Simulation summary

Task: estimate the DFT-PBEsol result for NiAuIn4 [P4/mmm].
Answer: lowest zone-centre optic mode frequency (negative when imaginary) 76.15 cm⁻¹

Task: estimate the r2SCAN+SOC result for WMoN [P2/m, no. 10].
Answer: ΔE$_f$ -0.21 eV per atom

Q: What does DFT (LDA) give for In$_3$AlN$_3$P [P3m1, no. 156]?
A: The density of electronic states g(E) within roughly 0.2 eV on either side of the Fermi level is 0.108 states/eV per atom.

Task: estimate the r2SCAN+SOC result for Cu2ZnGeS2Te2 [Fmm2] (pressure: 4 GPa).
Answer: volume 21.4 Å³/atom

Task: estimate the r2SCANh+SOC result for Ag$_8$SF$_6$ [R-3, no. 148] (+1.5% biaxial strain in the (10-10) plane, other dimensions held).
Answer: calculated bandgap energy 0.99 eV

Task: estimate the BEEF-vdW result for La2ZnO4 [I4/mmm].
Answer: elastic stiffness constant C$_{13}$ 51.16 GPa, elastic stiffness constant C$_{33}$ 192.4 GPa, elastic stiffness constant C$_{44}$ 35.85 GPa, Poisson's ratio (Voigt–Reuss–Hill average) 0.309, aggregate compressional wave velocity V$_P$ 5.419 km s⁻¹ and aggregate shear-wave velocity V$_S$ 2.848 km s⁻¹

Task: estimate the PET-OMAD-S (machine-learned potential) result for SrZrPd$_2$ [P4/mmm, no. 123] (-1.5% biaxial strain in the (001) plane) (remark: without LO-TO splitting).
Answer: highest Γ-point phonon frequency 178 cm⁻¹

Q: What does DFT-HSE06 give for YCuMg$_5$ [P4/mmm, no. 123] (remark: without LO-TO splitting)?
A: The highest Γ-point phonon frequency is 250 cm⁻¹.

Q: What does vdW-DF-cx give for ordered MgSe$_{0.5}$Te$_{0.5}$ [I-42d, no. 122] (+2.4% biaxial strain in the (001) plane)?
A: The strain energy per atom is 3.620 meV/atom and the mean in-plane stress σ$_∥$ (positive = tensile) is 0.761 GPa.

Q: What does MACE-MPA-0 (machine-learned potential) give for BaSr$_2$NiSi$_2$O$_8$ [P-3m1, no. 164]?
A: The shear modulus (VRH average) is 54.33 GPa, the aggregate Young's modulus Y (VRH) is 138.9 GPa, the elastic stiffness constant C$_{11}$ is 176.2 GPa, the elastic stiffness constant C$_{12}$ is 77.48 GPa, the elastic stiffness constant C$_{13}$ is 51.44 GPa and the elastic stiffness constant C$_{33}$ is 227.9 GPa.

Task: estimate the DFT-PBEsol result for Rb$_3$VO$_4$ [P-43m, no. 215].
Answer: electron band mass 0.82 mₑ

Q: What does r2SCAN+D3(BJ)-ATM give for Rb$_3$K$_3$OTe$_2$ [Fmm2, no. 42]?
A: The electron band mass is 0.33 mₑ.

Q: What does MACE-MPA-0 (machine-learned potential) give for Sc$_3$AlO [P6$_3$/mmc, no. 194]?
A: The shear modulus (VRH average) is 52.85 GPa, the aggregate Young's modulus Y (VRH) is 131.3 GPa, the elastic stiffness constant C$_{11}$ is 171.0 GPa, the elastic stiffness constant C$_{12}$ is 43.40 GPa, the elastic stiffness constant C$_{13}$ is 38.60 GPa and the elastic stiffness constant C$_{33}$ is 181.4 GPa.

Q: What does DFT-PBEsol give for Hf3FeRh2 [P4/mmm]?
A: The volume is 16.2 Å³/atom.

Task: estimate the DFT-HSE06 result for MoRu$_3$Cu$_2$ [P4/mmm, no. 123].
Answer: calculated bandgap energy 0.00 eV

Task: estimate the PBEsol+DMFT result for MnGa [Cmcm] (+3.6% shear strain between [100] and [010]).
Answer: largest screened d-shell local moment in the paramagnetic phase 3.133 μ_B and largest instantaneous d-electron local moment 3.382 μ_B

In experiments on HfO2 (Fm-3m), the volume is 11.15 Å³/atom (diffraction).
Q: What does WC give for c-HfO$_2$?
A: The volume is 10.7 Å³/atom.

Q: What does DFT-PBEsol give for ZrTi2Si2 [P4/mbm]?
A: The density of electronic states g(E) within roughly 0.2 eV on either side of the Fermi level is 0.751 states/eV per atom, the shear modulus (VRH average) is 99.76 GPa, the aggregate Young's modulus Y (VRH) is 243.8 GPa, the elastic stiffness constant C$_{11}$ is 322.3 GPa, the elastic stiffness constant C$_{12}$ is 64.05 GPa and the elastic stiffness constant C$_{13}$ is 88.29 GPa.

Task: estimate the rVV10 result for PtCl3I [C2/m] (+2.4% equibiaxial strain in (001)).
Answer: lattice parameter along the a axis 11.40 Å, lattice constant b 7.834 Å, cell parameter along the c axis 7.868 Å, ρ$_{calc}$ 5.528 g/cc, average nearest-neighbour interatomic distance 2.455 Å and minimum first-shell coordination distance d$_{min}$ of Cl 2.367 Å

Q: What does r2SCAN+SOC give for BaTi$_2$P$_2$ [I4/mmm, no. 139]?
A: The ΔE$_f$ is -1.19 eV per atom.

Q: What does HISS give for LaNi$_2$Ga [R-3m, no. 166] (on the lattice of LaNi2Si)?
A: The average band velocity magnitude at E$_F$ is 5.039 10⁵ m/s.

Task: estimate the DFT-PBEsol result for Au3 Cs3 F3 K1 Rb2 [Cm, no. 8].
Answer: K$_0$ 15 GPa

As measured, unstrained MgAl2O4 (Fd-3m) has an electronic permittivity of 2.77 (300 K, infrared reflectance). As measured, unstrained MgAl2O4 (spinel, Fd-3m) has a refractive index of 1.719 (at 589 nm, artificial).
Q: What does DFT-PBEsol give for calcium titanate-type MgAl$_2$O$_4$ (+1% uniaxial strain along [001], other dimensions held)?
A: The lowest zone-centre optic mode frequency (negative when imaginary) is 111.9 cm⁻¹, the direction-averaged optical dielectric constant is 3.340 and the long-wavelength refractive index n$_∞$ averaged over polarisation directions is 1.828.

Q: What does PET-OMat-S (machine-learned potential) give for HfTa$_2$N [P4/nmm, no. 129] (at 2 GPa)?
A: The lowest zone-centre optic mode frequency (negative when imaginary) is 74.14 cm⁻¹.

Q: What does BLYP give for Ni$_7$Al [I4/mmm, no. 139] (+1.5% biaxial strain in the (100) plane)?
A: The density of electronic states g(E) within roughly 0.2 eV on either side of the Fermi level is 1.260 states/eV per atom, the spin polarization near E$_F$ is -66.92 % and the max. atomic spin moment m$_s$ is 0.453 μ_B.

Task: estimate the HSEsol result for Ti$_2$Mo$_2$Cu [I4/mmm, no. 139].
Answer: density of electronic states g(E) within roughly 0.2 eV on either side of the Fermi level 0.734 states/eV per atom

Task: estimate the r2SCAN+rVV10 result for Mo2SSeTe2 [R3m] (+2.4% biaxial strain in the (0001) plane).
Answer: mean in-plane stress σ$_∥$ (positive = tensile) 4.337 GPa

Task: estimate the optB86b-vdW result for Bi$_2$ScAlO$_6$ [R-3, no. 148].
Answer: calculated bandgap energy 2.70 eV

Task: estimate the DFT (LDA) result for FrKF$_2$ [R-3m, no. 166].
Answer: direction-averaged optical dielectric constant 2.395, long-wavelength refractive index n$_∞$ averaged over polarisation directions 1.548 and extraordinary minus ordinary refractive index -0.034

Task: estimate the DFT-r2SCAN result for Ga2AlP3 [P3m1].
Answer: lattice parameter along the a axis 3.860 Å, cell parameter along the c axis 9.449 Å, ρ$_{calc}$ 3.533 g/cc and average nearest-neighbour interatomic distance 2.361 Å

Q: What does PET-OMat-S (machine-learned potential) give for BaFe2Sb2 [I4/mmm] (remark: not the ground state)?
A: The ΔE$_f$ is -0.21 eV per atom.

Q: What does HISS give for Ag$_2$CuSbTe$_4$ [I-42m, no. 121] (remark: doubtful)?
A: The calculated bandgap energy is 0.34 eV.